Calculated properties

tetragonal Cu₂Sc (space group I4/mmm)
functional: PET-OMAD-S (machine-learned potential)
ΔHf: -0.3 eV per atom

hexagonal VNbN₂ (space group P6̄m2)
functional: SevenNet-l3i5 (machine-learned potential)
ΔHf: -0.9 eV per atom

inverse perovskite AlSc₃C
functional: PET-OMAD-S (machine-learned potential)
ΔHf: -0.6 eV per atom

trigonal AlB₂N₂P (space group P3m1)
functional: LAK
ΔHf: -0.7 eV per atom

purple plague (Al₂Au) (space group Fm3̄m)
functional: PBE+D3(BJ)
ΔHf: -0.4 eV per atom
experimental value: formation enthalpy = -30.2 kcal/mol (298 K)

trigonal YInScN₃ (space group P3m1)
functional: DFT-PBE
ΔHf: -1.1 eV per atom

B2 AlNi (space group Pm3̄m)
functional: SevenNet-0 (machine-learned potential)
ΔHf: -0.7 eV per atom
experimental value: formation enthalpy = -120 kJ/mol (give or take 0.041, by oxide melt solution calorimetry)

delafossite CuYO₂ (space group R3̄m)
functional: DFT-PBEsol
ΔHf: -2.4 eV per atom

trigonal AlScYN₃ (space group P3m1)
functional: SevenNet-l3i5 (machine-learned potential)
ΔHf: -1.5 eV per atom

cubic ordered In₀.₂₅Ga₀.₇₅Sb (space group P4̄3m)
functional: DFT-PBEsol
ΔHf: -0.1 eV per atom

cubic MoCr₃ (space group Fm3̄m)
functional: DFT-PBEsol
ΔHf: 0.1 eV per atom

tetragonal SnIn₃ (space group I4/mmm)
functional: PET-OMat-S (machine-learned potential)
ΔHf: 0.0 eV per atom

LT-PtTiGe
functional: DFT-PBEsol
ΔHf: -0.9 eV per atom

cubic Al₂RuLi (space group Fm3̄m)
functional: DFT (LDA)
ΔHf: -0.5 eV per atom

trigonal SnInAuPd₂ (space group P3m1)
functional: PET-MAD-S 1.6 (machine-learned potential)
ΔHf: -0.4 eV per atom

cubic SnPd₂Lu (space group Fm3̄m)
functional: DFT (LDA)
ΔHf: -0.9 eV per atom